Simulation summary

- CsB3S5 in P1, No. 1, uniaxial [100] strain of +1.5%: HSE06 calculated smallest direct gap 3.617 eV, energy relative to the unstrained cell 0.903 meV/atom, uniaxial stress, positive in tension 0.807 GPa
- MgAg2TiSe4 in I-4, No. 82: HSE06 (remark: doubtful) mean electron effective mass 0.98 electron masses
- MnCrF5 in C2/c, No. 15: HSE06 lattice constant a 8.647 Å, lattice constant b 6.331 Å, lattice constant c 7.417 Å, density 3.658 g/cm³, mean distance to the nearest neighbour 1.921 Å, β of the conventional cell 115.5 ° [observed: a = 8.586, b = 6.291, c = 7.381 Å (structure determination, on the paper's own axes); MnCrF5 (orthorhombic): density 3.73 g/cm³ (X-ray density)]
- Ta2Co2Al in P4/mbm, +3% biaxial strain in the (001) plane: PBEsol volume 14.4 Å³ per atom
- 6R-TaSe2 in R3m, +1% uniaxial strain along [11-20], other dimensions held: rVV10 density of states within about 0.2 eV of the Fermi level 0.673 states/eV per atom, energy relative to the unstrained cell 0.948 meV/atom, uniaxial stress, positive in tension 1.348 GPa
- Pb2MgZn3S6 in Pm, No. 6, in the Cd2MgZn3S6 lattice: HSE06 calculated band gap 1.93 eV
- Mn2IrNi3Ga2 in P-4m2, No. 115: PET-OMat-S (machine-learned potential) lowest optical phonon at the zone centre (negative if imaginary) 117.1 cm⁻¹
- NiNbO3 in R-3c: PBEsol refractive index at 589 nm 2.207, refractive index at 193 nm 1.765
- HgZnSSe in R3m, No. 160: HSE06 formation energy -0.54 eV per atom
- NaCl-type NpP: HSE06 density of states within about 0.2 eV of the Fermi level 0.609 states/eV per atom, spin polarisation near the Fermi level 61.73 %, largest spin moment on one atom 3.286 μB [observed: ordered moment 2.2 μB (for Np)]
- In2AlGa2P4As in Cm, +1.2% uniaxial strain along [100]: HSE06 calculated band gap 1.85 eV
- Sc4PdAu2Ga in R-3m, No. 166: r²SCAN-L density of states within about 0.2 eV of the Fermi level 0.708 states/eV per atom
- Au4Ag2In3 in C2/m: vdW-DF-cx (remark: doubtful: it relaxed to a cell whose proportions differ from the given one's by over 8%) volume 19.2 Å³ per atom
- SrV2O5 in Pmmn, No. 59: HSE06 (remark: doubtful) hole mass (harmonic mean over directions) 6.054 m_e
- Ga2SeS in P-3m1, No. 164: HSE06@PBE calculated smallest direct gap 2.150 eV
- PuZn2 in P6/mmm, No. 191: SevenNet-l3i5 (machine-learned potential) (remark: doubtful: it relaxed to a cell whose proportions differ from the given one's by over 8%) lowest optical phonon at the zone centre (negative if imaginary) 73.70 cm⁻¹